Simulation summary

Experiment gives CuO (C2/c) a shear modulus of 47 GPa (polycrystal, measured elastic data extrapolated to full density) and a Young's modulus of 125 GPa (polycrystal, measured elastic data extrapolated to full density). When CuO (copper oxide) in P4₂/mmc is calculated with r2SCAN, the shear modulus is 30 GPa and the Young's modulus is 84 GPa.

When KCu₂S₃ (potassium copper sulfide) in Cmcm is calculated with r2SCAN, the shear modulus is 12 GPa and the Young's modulus is 33 GPa.

When AgPbCuTe₃ (silver lead copper telluride) in P2₁/m is calculated with r2SCAN+rVV10, the shear modulus is 14 GPa and the Young's modulus is 39 GPa.

We ran r2SCAN on CdPtF₆ (cadmium platinum fluoride) in R3̄ and found that its shear modulus is 16 GPa and its Young's modulus is 42 GPa.

We ran r2SCAN+rVV10 on K₄HfSe₄ (potassium hafnium selenide) in P4₂/nmc and found that its shear modulus is 8 GPa and its Young's modulus is 20 GPa.

When NiCuSb₂ (nickel copper antimonide) in P3̄m1 is calculated with r2SCAN, the shear modulus is 43 GPa and the Young's modulus is 114 GPa.

We ran r2SCAN+D4 on PrRhBr (praseodymium rhodium bromide) in P3̄m1 and found that its shear modulus is 14 GPa and its Young's modulus is 38 GPa.

We ran r2SCAN on AlZr₃N₂ (aluminum zirconium nitride) in P6₃/mmc and found that its shear modulus is 123 GPa and its Young's modulus is 299 GPa.

When kappa-phase Hf₉Mo₄S is calculated with r2SCAN, the shear modulus is 34 GPa and the Young's modulus is 94 GPa.

When Mn2GaC MAX phase in P63/mmc is calculated with r2SCAN, the shear modulus is 97 GPa and the Young's modulus is 243 GPa.

When IrIn in C2/m is calculated with r2SCAN, the shear modulus is 63 GPa and the Young's modulus is 169 GPa.

We ran r2SCAN on intermetallic Na₃Sc₂Pb₃ in P6₃/mcm and found that its shear modulus is 16 GPa and its Young's modulus is 42 GPa.